Calculated properties

crystal  symmetry  system  method  result  experimental value
HfMo2 intermetallic  P6_3/mmc  -  r²SCAN  E_f -0.14 eV per atom  HfMo2 (Fd-3m): formation enthalpy = -19.2 kJ/mol, or -0.06633 eV/atom (powder, high-temperature direct synthesis calorimetry)
ordered MnSe0.4S0.6  R-3m  -  r2SCAN+rVV10  magnetic moment 0.00 μ_B/atom  -
silver bismuth oxide (AgBiO2)  C2/c  -  r²SCAN  calculated bandgap 1.29 eV  -
Mn5P2Se2  P63mc  -  r2SCAN+rVV10  magnetic moment 0.00 μ_B/atom  -
NiAuTe2  P-3m1  no spin  r²SCAN  E_f -0.01 eV per atom  -
CaAu4Cd2 intermetallic  I4/mmm  -  r²SCAN  calculated bandgap 0.00 eV  -
rubidium silver chloride (Rb2AgCl4)  I4/mmm  -  HSE06  E_f -1.35 eV per atom  -
BiI3-type Cl3Fe  -  -  r2SCAN+U+rVV10  mass per unit volume 2.92 g/cm^3; E_hull (compound itself excluded from the hull) -101 meV atom⁻¹  density = 2.904 g/cm³ (molysite)
Bi2OS2  P4/nmm  -  rev-vdW-DF2  exfoliation energy 36.0 meV Å⁻²  -
magnesium osmium boride (MgOsB)  Fddd  -  PBE  mass per unit volume 9.27 g/cm^3; E_hull (compound itself excluded from the hull) 17 meV atom⁻¹; crystal binding energy relative to isolated atoms 5.53 eV per atom; density of states at the Fermi energy 0.26 per eV per atom  -
MgNi3B2  P6222  -  PBE  shear modulus of elasticity 86.6 GPa; Young modulus 226 GPa  -
β-Br3CsSn  -  -  r2SCAN+rVV10  magnetic moment 0.00 μ_B/atom  -
Li2Ba intermetallic  I4/mcm  -  r²SCAN  V/N 36.5 Å³ per atom  -
europium ytterbium silver antimonide (EuYbAg2Sb2)  P3m1  -  r²SCAN  V/N 25.6 Å³ per atom  -
Ba2GdNbO6 double perovskite  I4/m  -  r²SCAN  mass per unit volume 6.71 g/cm^3; E_hull (compound itself excluded from the hull) -56 meV atom⁻¹; crystal binding energy relative to isolated atoms 6.50 eV per atom  -
Mn5O24Si8Zr  P4/nbm  -  r2SCAN+U+rVV10  V/N 10.7 Å³ per atom  -